DFT results

* hexagonal potassium magnesium telluride K6MgTe4 in P6_3mc: PET-MAD-S 1.6 (machine-learned potential) lowest optical phonon frequency at Γ (imaginary shown as negative) 38.40 1/cm
* orthorhombic HAlO2 in Cmc2_1, (010) in-plane biaxial strain of +1.6%: PBE+D3(BJ) lowest optical phonon frequency at Γ (imaginary shown as negative) 226.9 1/cm, average high-frequency dielectric constant 2.920, polarization-averaged long-wavelength refractive index 1.709; vs experimental value: unstrained HAlO2 (Cmc21): refractive index = 1.646 (at 589 nm, least principal value, optical mineralogy)